First-principles data

With r²SCAN, we obtain for La2Y2Ge2N (I4/mmm) an average volume per atom of 25 A^3/atom.

Measurements on CaNiN (P42/mmc) find a volume of 14.98 Å³/atom (diffraction). Calculations on CaNiN (calcium nickel nitride) (P4₂/mmc) with r²SCAN yield an average volume per atom of 15 A^3/atom.

Calculations on Zn₆AuCo (P1̄) with r²SCAN yield an average volume per atom of 14 A^3/atom.